compound & space group & case & functional & remark & result & experiment \\
\hline
elpasolite Cs2LiLaCl6 & Fm-3m & - & HSE06@PBE & doubtful & theoretical band gap E$_g$ 8.28 eV & - \\
InSe & - & sheet & r2SCAN & - & ionization energy 6.22 eV & - \\
tetragonal YGaN$_2$ & P4/mmm & at 3 GPa & rSCAN & - & volume per atom 12.2 Å³/atom & - \\
trigonal ScLuO$_3$ & P3m1 & - & B3LYP & - & theoretical smallest direct gap 6.043 eV & - \\
Sc5AlN6 & R32 & - & TPSS & - & average electron effective mass 0.44 m_0 & - \\
hexagonal RhSn & P6$_3$/mmc & on the lattice of PtSn & PBEsol & - & N(E$_F$) 0.504 states/eV per atom; ⟨v$_F$⟩ 6.169 10⁵ m/s & - \\
monoclinic ordered Zr$_{0.25}$Ti$_{0.75}$O$_2$ & Cm & -3% biaxial strain in the (100) plane & revPBE & - & average electron effective mass 1.71 m_0 & - \\
hexagonal close-packed Os & - & - & PBEsol & - & lattice constant a 2.730 Å; lattice constant c 4.311 Å; mass density 22.71 g/cm^3; avg. NN distance r$_{NN}$ 2.670 Å & a = 2.734, c = 4.32 Å (powder X-ray diffraction), density 22.5 g/cm³ (at STP) \\
GaScInN3 & P3m1 & - & PBEsol & doubtful & average electron effective mass 0.16 m_0 & - \\
orthorhombic HfTiN & Cmmm & - & PBE & - & formation energy from the elements -1.29 eV atom⁻¹ & - \\
trigonal ordered Hg$_{0.5}$Zn$_{0.5}$S$_{0.75}$Se$_{0.25}$ & P3m1 & - & Stillinger-Weber (force field) & - & lowest optical phonon frequency at Γ (imaginary shown as negative) 38.55 cm-1 & - \\
orthorhombic ZrTi$_2$NiSi$_4$ & Pmm2 & - & LDA (VWN) & - & theoretical band gap E$_g$ 0.00 eV & - \\
rock-salt HfC & - & - & PBEsol & - & isotropic Poisson ratio (VRH) 0.197; longitudinal acoustic velocity (polycrystalline average) 6.317 km/s; isotropic aggregate V$_S$ 3.880 km/s; elastic Debye temperature θ$_D$ 553.2 K & Poisson's ratio 0.17 (rock salt), Debye temperature 549 K (calorimetric, per gram-atom of alloy, low-temperature heat capacity) \\
ScRe2SiC & Cmcm & - & PBEsol & - & formation energy from the elements -0.34 eV atom⁻¹ & - \\
CaMg4Nd & F-43m & - & PBEsol & not the ground state & DOS near E$_F$ (about ±0.2 eV) 1.620 states/eV per atom; DOS spin polarization near E$_F$ 51.26 %; largest on-site spin moment 3.293 μ_B & - \\
monoclinic HfZr$_2$SiO$_8$ & P2/m & - & SevenNet-l3i5 (machine-learned potential) & without LO-TO splitting & maximum zone-center phonon frequency (no LO-TO splitting) 830 cm-1 & - \\
Al4TeSe2S & - & sheet, +6% biaxial strain in its plane & HSE06@PBE & - & theoretical band gap E$_g$ 2.07 eV & - \\
LuLaTe$_6$ & - & sheet, -1.5% biaxial strain in its plane & PBEsol & doubtful & work function φ 4.87 eV & - \\
cubic Al & Fm-3m & - & r2SCAN & - & isotropic aggregate V$_S$ 3.807 km/s; elastic Debye temperature θ$_D$ 504.3 K & transverse speed of sound 3080 m/s, or 3.08 km/s (mean value), Debye temperature 428 K (compiled low-temperature limit) \\
Al2PSb & R3m & -3% uniaxial strain along [0001] & revPBE & doubtful: the differences between the cells may be largely numerical noise or rounding & hole effective mass m$_h$* harmonically averaged over directions 0.228 m_0 & - \\
rhombohedral In$_3$Al$_4$P$_3$As$_4$ & R3m & +0.8% uniaxial strain along [0001] & r2SCAN & - & volume per atom 24.2 Å³/atom & - \\
trigonal ordered CuCl$_{0.75}$Br$_{0.25}$ & P3m1 & - & GFN1-xTB (tight binding) & - & K$_0$ 57 GPa & - \\
orthorhombic InOF & Fddd & +4.5% shear strain between [100] and [010] & PBEsol & - & theoretical band gap E$_g$ 1.38 eV & - \\
Cd8Se3Te5 & Pm & - & r2SCAN & - & shortest bond length from Te to its first coordination sphere 2.796 Å; first-shell Te bond distance (max.) 2.847 Å & - \\
tetragonal YTaO$_4$ & I-4m2 & - & PBE & doubtful: it includes the strain energy of another functional's geometry & formation energy from the elements -3.20 eV atom⁻¹ & YTaO4 (M' monoclinic, P2/c): formation enthalpy -2067 kJ/mol (powder, 298 K, oxide melt solution calorimetry with literature oxide enthalpies) \\
monoclinic PbCa$_3$O$_4$ & C2/m & - & PBE+D3(BJ) & - & average electron effective mass 1.51 m_0 & - \\
tetragonal Cs$_2$LaTa$_2$O$_8$ & P4/mmm & +1.6% uniaxial strain along [100] & PBE & - & elastic strain energy 2.342 meV per atom; uniaxial stress σ (positive in tension) 2.703 GPa & - \\
orthorhombic Ti$_6$Co$_3$Al$_7$ & Pmm2 & at 10 GPa & PBE & - & lattice constant a 3.710 Å; lattice parameter b 3.897 Å; lattice constant c 15.22 Å; mass density 4.926 g/cm^3; avg. NN distance r$_{NN}$ 2.602 Å; shortest bond length from Al to its first coordination sphere 2.526 Å & - \\
hexagonal HfRuP & - & - & PET-OMat-S (machine-learned potential) & - & volume per atom 15.1 Å³/atom & - \\
CoNiAl2 & Pmn21 & - & PBEsol & - & formation energy from the elements -0.48 eV atom⁻¹ & - \\
InRbCs2F6 & Fm-3m & - & PET-MAD-S 1.6 (machine-learned potential) & - & lowest optical phonon frequency at Γ (imaginary shown as negative) -62.19 cm-1 & - \\
SiSn & F-43m & - & r2SCAN & - & K$_0$ 64 GPa & - \\